Calculated properties

monoclinic La<sub>2</sub>Y<sub>5</sub>Hf<sub>6</sub>N<sub>15</sub> (Cm) by r²SCAN => cell volume per atom 13.8 A^3/atom
Mg2CdAs2 (Pmma) by r²SCANh => total magnetic moment per atom 0.00 μB/atom
Hf9N10 (C2/m) by r²SCAN => bulk modulus K 256 GPa
Sr16Co7PtMo8O48 (P-1) by r²SCAN+U => maximum on-site magnetic moment 2.61 μ_B, magnetization 0.03 T, min(E<sub>non</sub>-FM) − E<sub>FM</sub> -9 meV per magnetic atom
orthorhombic Li<sub>2</sub>LaOs<sub>2</sub>O<sub>7</sub>(1 1 1) surface (Cmc2<sub>1</sub>) by r²SCAN => surface energy 1.06 J/m^2
tetragonal Ta<sub>2</sub>OsHg(0 0 1) surface (P4/nmm) by r²SCAN (remark: on (001), nearest to Hg) => energy barrier for dissociating gaseous H<sub>2</sub>O on the surface (r²SCAN) 1.27 eV, activation barrier E<sub>a</sub> for H<sub>2</sub>O(ads) dissociation calculated with the r2SCAN functional 1.49 eV, r2SCAN TS energy for H<sub>2</sub>O dissociation relative to the gas-phase molecule and clean surface 1.27 eV
hexagonal Sc<sub>4</sub>AlN<sub>2</sub>Cl (P6<sub>3</sub>/mmc) by r²SCAN => elastic shear modulus 77 GPa, Young modulus 185 GPa
Rb2SnNb4B8O24 (P1) by r²SCAN => ΔH<sub>f</sub> -2.62 eV/atom
monoclinic Sc<sub>5</sub>Hf<sub>2</sub>B<sub>13</sub>(1 0 0) surface (Pm) by r²SCAN => surface energy 2.56 J/m^2
monoclinic LiSr<sub>6</sub>La<sub>2</sub>V<sub>3</sub>O<sub>16</sub> (C2/m) by r²SCAN+U (remark: the magnetic order is undecided) => maximum on-site magnetic moment 0.74 μ_B, magnetization 0.06 T, min(E<sub>non</sub>-FM) − E<sub>FM</sub> 0.0 meV per magnetic atom
orthorhombic ordered SnTe<sub>0.5</sub>Se<sub>0.5</sub> (Pmc2<sub>1</sub>) by r²SCAN+rVV10 => cell volume per atom 30.0 A^3/atom
orthorhombic CaCu<sub>2</sub>O<sub>3</sub> (Pmmn) by r²SCAN+U+rVV10 => cell volume per atom 11.7 A^3/atom
rhombohedral Na<sub>2</sub>Sc<sub>3</sub>Cu<sub>4</sub>Sn<sub>4</sub> (R-3m) by r²SCAN+rVV10 => elastic shear modulus 38 GPa, Young modulus 92 GPa
trigonal Ta<sub>2</sub>SnN (P-3m1) by r²SCAN => cell volume per atom 16.6 A^3/atom
hexagonal molybdenum ditelluride (MoTe<sub>2</sub>) (P-62c) by r²SCAN+D4 => cell volume per atom 27.2 A^3/atom [experiment: MoTe2 (P63/mmc): volume 24.96 Å³/atom (diffraction)]
Rb2MgIn7 (P-4m2) by r²SCAN+rVV10 => ΔH<sub>f</sub> -0.21 eV/atom
tetragonal LiTaAl<sub>2</sub> (P4/mmm) by r²SCAN => theoretical density 6.56 g/cm^3, energy relative to the most stable decomposition products 85 meV/atom, atomization energy per atom 4.37 eV/atom, density of states at the Fermi level 0.27 per eV per atom
K6YZr4Se10 (R3m) by r²SCAN+rVV10 => cell volume per atom 27.3 A^3/atom
monoclinic Sr<sub>32</sub>Ge<sub>7</sub>RuN<sub>32</sub>(0 1 0) surface (C2) by r²SCAN => surface energy 0.87 J/m^2
triclinic Mg<sub>2</sub>WMo<sub>5</sub>S<sub>8</sub> (P1), point defect Vac<sub>S</sub><sup>0</sup> by r²SCAN+rVV10 => net moment change per monovacancy (ΔM<sub>vac</sub>) 0.00 μ_B
monoclinic silver trifluoride (AgF<sub>3</sub>) (C2/c) by r²SCAN => bulk modulus K 32 GPa
cubic La<sub>3</sub>Zn<sub>3</sub>HfTaO<sub>12</sub> (Ia-3) by r²SCAN => energy relative to the most stable decomposition products -17 meV/atom
FeB-type YCu (Pnma) by r²SCAN => elastic shear modulus 26 GPa, Young modulus 68 GPa
monoclinic B<sub>3</sub>ON<sub>2</sub>F (P2<sub>1</sub>) by r²SCAN+rVV10 => ΔH<sub>f</sub> -1.98 eV/atom
Ba2CBi (I-42d), (110) surface by r²SCAN (remark: on (110), N next to Ba, H to C) => activation barrier E<sub>a</sub> for NH<sub>3</sub>(ads) dissociation calculated with the r2SCAN functional 0.80 eV, r2SCAN TS energy for NH<sub>3</sub> dissociation relative to the gas-phase molecule and clean surface -0.07 eV, dissociative chemisorption energy of NH<sub>3</sub> with fragments on neighbouring sites at the r²SCAN level -0.48 eV
La2PdGe6 (Cmce) by r²SCAN => cell volume per atom 21.7 A^3/atom
tetragonal Cu<sub>4</sub>ScIn<sub>3</sub>Si<sub>4</sub>S<sub>16</sub> (P-4) by r²SCAN => theoretical density 3.44 g/cm^3, energy relative to the most stable decomposition products 25 meV/atom, atomization energy per atom 4.11 eV/atom
rhombohedral ZnInSbTe (R3m) by r²SCAN+rVV10 => theoretical density 5.64 g/cm^3, energy relative to the most stable decomposition products 43 meV/atom, atomization energy per atom 2.73 eV/atom
ScClF2 (Cmcm) by G0W0 with the Bethe-Salpeter equation (from r²SCAN) => theoretical G0W0+BSE optical gap 6.01 eV, lowest direct excitonic transition energy from G₀W₀ and the Bethe–Salpeter equation 6.09 eV, theoretical binding energy of the exciton associated with the optical gap 1.66 eV
BiInF8 (C2/m), (001) surface by r²SCAN+rVV10 => semilocal ionization energy 10.95 eV, semilocal electron affinity χ = E<sub>vac</sub> − E<sub>C</sub> 7.33 eV
cubic NaBa<sub>8</sub>Al<sub>12</sub>SbO<sub>24</sub> (Pm-3m) by DD-r²SCANH with spin-orbit coupling => theoretical E<sub>g</sub> 2.16 eV
orthorhombic CeNiIn<sub>2</sub> (Cmcm) by r²SCAN => cell volume per atom 22.0 A^3/atom